Calculated properties

* hP12-B<sub>2</sub>W (P6<sub>3</sub>/mmc, hexagonal), carbon substitutional on boron (site 3 of 3), 1/32 substitution: PBEsol density of states within about 0.4 eV of the Fermi level 0.282 states/eV per atom
* BrPZn<sub>2</sub> (R3m, rhombohedral), nanosheet, 2-layer: PBE+D3(BJ) cleavage energy 0.31 J/m2
* BLiO<sub>2</sub>(010) surface (P2<sub>1</sub>/c, monoclinic), film thickness 6.6 Å: PBEsol computed band gap 5.25 eV; vs expt.: bulk BLiO2 (P21/c): optical gap 7.56 eV (vacuum-UV transmission cutoff)
* AgAu<sub>3</sub>Pd<sub>2</sub> (C2/m, monoclinic): EAM (force field) shear modulus (Hill average) 35.97 GPa, Young's modulus (Hill average) 100.7 GPa, Poisson's ratio (Hill average) 0.399, longitudinal speed of sound in a polycrystal 3.704 km/s, transverse speed of sound in a polycrystal 1.516 km/s, elastic Debye temperature 202.2 K
* Hf4PdCd (C2/m), (100) surface, 11.8 Å film: PBE density of states within about 0.2 eV of the Fermi level 1.394 states/eV per atom
* As<sub>2</sub>BGa(11-20) surface (R3m, rhombohedral), film thickness 7.4 Å: LDA (remark: doubtful: it includes the strain energy of another functional's geometry) surface energy 0.73 J/m2
* As<sub>2</sub>MoNb(100) surface (Imm2, orthorhombic), film thickness 10.0 Å: LDA work function 4.61 eV
* sudburyite (PdSb) (P63/mmc): LDA density of states within about 0.2 eV of the Fermi level 0.431 states/eV per atom, mean Fermi velocity 8.240 10⁵ m/s
* In5As3Sb2 (R3m), (11-20) surface, 4.4 Å film: PBE+D3(BJ) computed smallest direct gap 1.581 eV; vs expt.: InAs0.6Sb0.4 (random alloy without CuPt ordering, F-43m): band gap 0.12 eV (film, 13 K, photoluminescence)
* Al<sub>2</sub>NP(11-20) surface (P3m1, trigonal), film thickness 6.9 Å: HSE06 electron affinity 3.26 eV
* CrO<sub>4</sub>Ta(100) surface (Pmn2<sub>1</sub>, orthorhombic), film thickness 9.1 Å: HSE06 computed band gap 2.79 eV; vs expt.: bulk CrO4Ta (alloy, P42/mnm): band gap 2.82 eV (UV-vis diffuse reflectance)
* GeO<sub>4</sub>Sn (Cmmm, orthorhombic), vanadium substitutional on tin, 1/4 substitution: PBEsol lattice constant a 6.417 Å, lattice constant b 6.503 Å, lattice constant c 3.022 Å, mean distance from the doped site to its 6 nearest neighbours 1.944 Å, change in volume per atom -2.483 %